First-principles data

Calculations on Lu2TeS [#160] with PBEsol yield a longitudinal wave speed cL in a polycrystal of 4.114 km s⁻¹, a shear sound speed (polycrystalline) of 2.380 km s⁻¹ and a Debye characteristic temperature from elastic data of 280.1 K.
Calculations on FePdPtAu5 [#25] with PBEsol (remark: not the ground state) yield a longitudinal wave speed cL in a polycrystal of 3.607 km s⁻¹, a shear sound speed (polycrystalline) of 1.308 km s⁻¹ and a Debye characteristic temperature from elastic data of 176.0 K.
Calculations on L12 Ni3Ge with PET-OMat-S (machine-learned potential) yield a longitudinal wave speed cL in a polycrystal of 5.809 km s⁻¹, a shear sound speed (polycrystalline) of 3.106 km s⁻¹ and a Debye characteristic temperature from elastic data of 459.5 K.
Calculations on Heusler TiFe2Sn [#225] with PET-OMat-S (machine-learned potential) yield a longitudinal wave speed cL in a polycrystal of 6.098 km s⁻¹, a shear sound speed (polycrystalline) of 3.507 km s⁻¹ and a Debye characteristic temperature from elastic data of 483.5 K.
With PBEsol, we obtain for Mn3Ga2Si [#65] (constrained to the Mn3Al2Si lattice) a longitudinal wave speed cL in a polycrystal of 5.809 km s⁻¹, a shear sound speed (polycrystalline) of 2.936 km s⁻¹ and a Debye characteristic temperature from elastic data of 426.3 K.
With SevenNet-0 (machine-learned potential), we obtain for Cu7Sn [#225] a longitudinal wave speed cL in a polycrystal of 4.176 km s⁻¹, a shear sound speed (polycrystalline) of 1.837 km s⁻¹ and a Debye characteristic temperature from elastic data of 261.0 K.
With BEEF-vdW, we obtain for BaAu [#221] a longitudinal wave speed cL in a polycrystal of 2.424 km s⁻¹, a shear sound speed (polycrystalline) of 1.289 km s⁻¹ and a Debye characteristic temperature from elastic data of 133.1 K.
Calculations on TaFeCo4 [#216] with PET-OMat-S (machine-learned potential) yield a longitudinal wave speed cL in a polycrystal of 5.101 km s⁻¹, a shear sound speed (polycrystalline) of 2.585 km s⁻¹ and a Debye characteristic temperature from elastic data of 375.1 K.
Calculations on Fe2In3 [#164] with r2SCAN yield a longitudinal wave speed cL in a polycrystal of 3.808 km s⁻¹, a shear sound speed (polycrystalline) of 1.901 km s⁻¹ and a Debye characteristic temperature from elastic data of 237.0 K.
With PET-OMat-S (machine-learned potential), we obtain for TiRuFeAl [#216] a longitudinal wave speed cL in a polycrystal of 6.410 km s⁻¹, a shear sound speed (polycrystalline) of 3.471 km s⁻¹ and a Debye characteristic temperature from elastic data of 486.4 K.
Calculations on MgZrCo2 [#225] with PET-OMat-S (machine-learned potential) yield a longitudinal wave speed cL in a polycrystal of 5.731 km s⁻¹, a shear sound speed (polycrystalline) of 3.177 km s⁻¹ and a Debye characteristic temperature from elastic data of 430.7 K.
With HSE06, we obtain for ZnRh7 [#225] a longitudinal wave speed cL in a polycrystal of 6.122 km s⁻¹, a shear sound speed (polycrystalline) of 3.407 km s⁻¹ and a Debye characteristic temperature from elastic data of 474.6 K.
With PET-OMat-S (machine-learned potential), we obtain for Ta3TiMn8Ga4 [#221] a longitudinal wave speed cL in a polycrystal of 5.623 km s⁻¹, a shear sound speed (polycrystalline) of 3.176 km s⁻¹ and a Debye characteristic temperature from elastic data of 444.2 K.
Calculations on RuH3 [#221] (constrained to the FeH3 lattice) with MACE-MPA-0 (machine-learned potential) yield a longitudinal wave speed cL in a polycrystal of 9.034 km s⁻¹, a shear sound speed (polycrystalline) of 4.447 km s⁻¹ and a Debye characteristic temperature from elastic data of 899.1 K.
Calculations on Co2NiPtAl4 [#25] with PBEsol yield a longitudinal wave speed cL in a polycrystal of 5.728 km s⁻¹, a shear sound speed (polycrystalline) of 2.736 km s⁻¹ and a Debye characteristic temperature from elastic data of 397.4 K.
With LDA, we obtain for Co4Pt5Zn [#123] a longitudinal wave speed cL in a polycrystal of 5.052 km s⁻¹, a shear sound speed (polycrystalline) of 2.684 km s⁻¹ and a Debye characteristic temperature from elastic data of 381.7 K.
Calculations on cuprous nitride (Cu3N) [#221] with PET-OMat-S (machine-learned potential) yield a longitudinal wave speed cL in a polycrystal of 5.326 km s⁻¹, a shear sound speed (polycrystalline) of 2.507 km s⁻¹ and a Debye characteristic temperature from elastic data of 349.8 K.
Calculations on Nb6MnTl [#200] with PET-OMat-S (machine-learned potential) yield a longitudinal wave speed cL in a polycrystal of 4.905 km s⁻¹, a shear sound speed (polycrystalline) of 1.835 km s⁻¹ and a Debye characteristic temperature from elastic data of 237.0 K.
In the lab, Al2Cu (I4/mcm) shows a Debye temperature of 402 K (single crystal, from elastic constants, pulse-echo-overlap elastic constants at 4.2 K). With r2SCAN, we obtain for Al2Cu [I4/mmm] a longitudinal wave speed cL in a polycrystal of 5.729 km s⁻¹, a shear sound speed (polycrystalline) of 2.549 km s⁻¹ and a Debye characteristic temperature from elastic data of 353.8 K.
With MACE-MPA-0 (machine-learned potential), we obtain for ZrCu4Cd [F-43m] a longitudinal wave speed cL in a polycrystal of 4.744 km s⁻¹, a shear sound speed (polycrystalline) of 2.459 km s⁻¹ and a Debye characteristic temperature from elastic data of 334.8 K.
With r2SCAN, we obtain for MnFe2In3 [#123] (remark: not the ground state; doubtful: it relaxed to a cell whose proportions differ from the given one's by over 8%) a longitudinal wave speed cL in a polycrystal of 4.197 km s⁻¹, a shear sound speed (polycrystalline) of 2.332 km s⁻¹ and a Debye characteristic temperature from elastic data of 299.0 K.
With PBEsol, we obtain for Ta2NbW5 [Cmmm] a longitudinal wave speed cL in a polycrystal of 4.966 km s⁻¹, a shear sound speed (polycrystalline) of 2.579 km s⁻¹ and a Debye characteristic temperature from elastic data of 339.2 K.
With SevenNet-l3i5 (machine-learned potential), we obtain for TiTa3 [#225] a longitudinal wave speed cL in a polycrystal of 3.724 km s⁻¹, a shear sound speed (polycrystalline) of 1.072 km s⁻¹ and a Debye characteristic temperature from elastic data of 139.1 K.
With PBEsol, we obtain for AlCrRh4Ga2 [P4/mmm] a longitudinal wave speed cL in a polycrystal of 5.803 km s⁻¹, a shear sound speed (polycrystalline) of 2.964 km s⁻¹ and a Debye characteristic temperature from elastic data of 417.3 K.
With PBEsol, we obtain for CoPtPd2 [#119] a longitudinal wave speed cL in a polycrystal of 4.985 km s⁻¹, a shear sound speed (polycrystalline) of 2.553 km s⁻¹ and a Debye characteristic temperature from elastic data of 354.8 K.
With PBEsol, we obtain for WMn2Ni [#123] a longitudinal wave speed cL in a polycrystal of 5.980 km s⁻¹, a shear sound speed (polycrystalline) of 3.200 km s⁻¹ and a Debye characteristic temperature from elastic data of 469.0 K.
With MACE-MPA-0 (machine-learned potential), we obtain for Ti6Cd2C [#225] a longitudinal wave speed cL in a polycrystal of 5.377 km s⁻¹, a shear sound speed (polycrystalline) of 2.700 km s⁻¹ and a Debye characteristic temperature from elastic data of 355.9 K.
With r2SCAN, we obtain for FePdS2 [#187] a longitudinal wave speed cL in a polycrystal of 5.073 km s⁻¹, a shear sound speed (polycrystalline) of 2.684 km s⁻¹ and a Debye characteristic temperature from elastic data of 354.8 K.
Calculations on Ir7Zn [Fm-3m] with GFN1-xTB (tight binding) yield a longitudinal wave speed cL in a polycrystal of 4.154 km s⁻¹, a shear sound speed (polycrystalline) of 2.357 km s⁻¹ and a Debye characteristic temperature from elastic data of 316.8 K.
With GFN1-xTB (tight binding), we obtain for NbRh7 [#225] a longitudinal wave speed cL in a polycrystal of 5.550 km s⁻¹, a shear sound speed (polycrystalline) of 3.172 km s⁻¹ and a Debye characteristic temperature from elastic data of 434.8 K.
Calculations on Rb3TcH6 [#225] with r2SCAN yield a longitudinal wave speed cL in a polycrystal of 3.550 km s⁻¹, a shear sound speed (polycrystalline) of 2.054 km s⁻¹ and a Debye characteristic temperature from elastic data of 261.1 K.
With r2SCAN, we obtain for B2NP [#31] a longitudinal wave speed cL in a polycrystal of 12.65 km s⁻¹, a shear sound speed (polycrystalline) of 8.141 km s⁻¹ and a Debye characteristic temperature from elastic data of 1296 K.